Calculated properties

Q: What does PBE give for the (100) facet of Co2NiAl in I4/mmm (5.3 Å slab)?
A: The work function φ is 4.5 eV.

Task: estimate the r²SCAN result for the (100) facet of BaPtSi3 in I4mm (6.6 Å slab).
Answer: work function φ 3.7 eV

Task: estimate the PBEsol result for the (110) facet of RhPt in P4/mmm (9.6 Å slab).
Answer: work function φ 5.5 eV

Q: What does PBE give for the point defect Sb_Se (site 3 of 3) in a sheet of Hf2SnS3Se3 (1/9 substitution) (remark: doubtful)?
A: The work function φ is 5.5 eV.

Task: estimate the PBEsol result for the (100) facet of HfW in Cmmm (10.0 Å slab).
Answer: work function φ 3.8 eV

Task: estimate the r²SCAN result for a (100)-oriented film of AuAl (roughly 13 Å in thickness, outermost Al sites occupied by Tl).
Answer: work function φ 3.9 eV

Q: What does PW91 give for the (001) facet of NiAl (nickel monoaluminide) in Pmmn (10.2 Å slab)?
A: The work function φ is 3.9 eV.
As measured, NiAl (CsCl structure (B2), Pm-3m) has a work function of 4.81 eV ((110) face, photoemission low-energy cutoff).

Task: estimate the PBE+D3(BJ) result for the (10-10) facet of dhcp aluminum (7.4 Å slab).
Answer: work function φ 4.1 eV
Experimentally, Al (α-Al, fcc, Fm-3m) has a work function of 4.28 eV.

Q: What does PBEsol give for the (101) surface of Ba2Mg in I4/mcm (8.4 Å film)?
A: The work function φ is 2.5 eV.

Q: What does AM05 give for the (001) facet of TiAu2 in I4/mmm (8.5 Å slab)?
A: The work function φ is 5.0 eV.

Q: What does PBE give for the (11-20) facet of TaInS2 in P-6m2 (10.0 Å slab)?
A: The work function φ is 4.1 eV.

Q: What does LDA give for a (001)-oriented film of WGeSi (thickness ≈ 12 Å, indexed as {101} in the underlying tetragonal cell)?
A: The work function φ is 5.1 eV.